DFT results

| compound | space group | system | method | result | experiment |
|---|---|---|---|---|---|
| Ca₅MgS₆ | C2/m | - | r2SCAN | computed min. direct gap 3.550 eV | - |
| LiCa₂AsO | P4/mmm | at the lattice parameters of LiCa₂PO | LDA | computed min. direct gap 0.153 eV | - |
| germanium(IV) selenide | I4̄2d | -3% (110) biaxial strain | HSE06 | computed min. direct gap 2.821 eV | unstrained GeSe2 (P21/c): band gap = 2.5 eV (crystalline) |
| thallic phosphate | I4̄ | - | B1WC | computed min. direct gap 4.374 eV | - |
| TlHGeF₆ | P1 | at the lattice parameters of TlHSnF₆ | HSE06 | computed min. direct gap 6.536 eV | - |
| B2NP | P-4m2 | at 2 GPa | HSE06 | computed min. direct gap 2.221 eV | - |
| ordered Mg₀.₅Hg₀.₅Se₀.₇₅Te₀.₂₅ | P3m1 | -1% (0001) biaxial strain | GW (G0W0 from HSE06) | computed min. direct gap 1.079 eV | - |
| Zn2CdHgS3Se | Amm2 | - | HSE06 | computed min. direct gap 1.569 eV | - |
| BeCd₂ZnTe₄ | R3m | +3% biaxial strain in (0001), no Poisson relaxation | HSE06 | computed min. direct gap 1.759 eV; strain energy 15.82 meV atom⁻¹; mean in-plane stress σ∥ (positive = tensile) 2.611 GPa | - |
| wurtzite InP | P63mc | - | GLLB-SC | computed min. direct gap 1.448 eV | InP (P63mc): band gap = 1.42 eV (nanostructure, 300 K, photoluminescence) |
| Na₂SrPbCl₆ | R3 | [112̄0], [11̄00] shear strain component = +2.25% | TASK | computed min. direct gap 6.040 eV | - |
| InGaAl4P2As4 | Cm | +3% biaxial strain in the (100) plane, other dimensions held | HSE06 | computed min. direct gap 1.905 eV | - |
| Cs₂SrI₃Cl | Immm | - | DD-RSH-CAM | computed min. direct gap 6.599 eV | - |
| ScIn2AlN4 | R-3m | at 2 GPa | BLYP | computed min. direct gap 1.916 eV | - |
| NaCa2PO | P4/mmm | - | DD-RSH-CAM | computed min. direct gap 2.049 eV | - |
| elemental sulfur | P3₂21 | - | LDA | computed min. direct gap 2.300 eV | - |